FeCo [Pm-3m, No. 221]
functional: GGA-PBEsol
largest local magnetic moment (spin contribution): 2.692 μ_B
mixing energy relative to Fe and Co in the Im-3m structure: -83.54 meV atom⁻¹
experiment: ordered moment 2.9 μB (for Fe)

corundum-type In2O3, (0001) surface plane, thickness t = 7.4 Å
functional: PBE+D3(BJ)
surface energy σ: 1.27 J/m²

Na4BrCl3 [Pm-3m, No. 221]
functional: GGA-PBE
mass per unit volume: 2.396 g/cm³
average nearest-neighbor distance ⟨dNN⟩: 2.889 angstrom
unit cell dimension a: 5.777 angstrom
average distance d_avg from Cl to the 6 nearest atoms: 2.889 angstrom
average distance d_avg from Br to the 6 nearest atoms: 2.889 angstrom

CsCl [Pm-3m, No. 221], (1 1 0) surface plane, thickness t = 11.2 Å
functional: HSE06@PBE
calculated band-gap energy: 5.71 eV
experiment: bulk CsCl (Pm-3m): band gap 8.3 eV

In2SeS [Pmn21, No. 31], (1 0 0) surface plane, thickness t = 4.1 Å
functional: SCAN
electron affinity χ: 4.50 eV

Ge2Si [P3m1, No. 156], As_Ge (next to 3 Ge and 1 Si), biaxial ε∥ = +4.5% in (0001) ({111} in cubic indices), 6.25% As
functional: GGA-PBEsol
unit cell dimension a: 4.138 angstrom
c: 9.466 angstrom
doped-site bond distance d_avg, averaged over the 4 nearest neighbours: 2.528 angstrom
per-atom volume change ΔV/V0: -0.519 %

WO3 [P-421m, No. 113], V_W^0, 32 atoms per supercell
functional: LDA
calculated maximum gap around the Fermi energy: 1.016 eV
calculated E_gap (HOMO-LUMO): 0.094 eV
experiment: undoped WO3 (phase not stated): band gap 2.6 eV (direct)

Ti5C2N3 [C2/m, No. 12]
functional: GFN1-xTB (tight binding)
K0: 250 GPa

ZrSiC2 [R3m, No. 160], (11-20) surface plane, thickness t = 8.3 Å
functional: PET-OMAD-S (machine-learned potential)
surface energy σ: 1.34 J/m²

alpha-Ti [P63/mmc, No. 194], (0001) surface plane, thickness t = 4.6 Å
functional: GGA-PBE
vacuum work function: 4.23 eV
experiment: work function 4.45 eV (hcp, (0001) face)

GeSiO4 [C2, No. 5]
functional: GLLB-SC
calculated band-gap energy: 7.49 eV

SnSi4C3Ge2 [Cm, No. 8], Ge_Si^0 (site 2 of 4), 30 atoms per supercell
functional: GFN1-xTB (tight binding)
N(E) within ~0.4 eV of EF: 0.125 states/eV per atom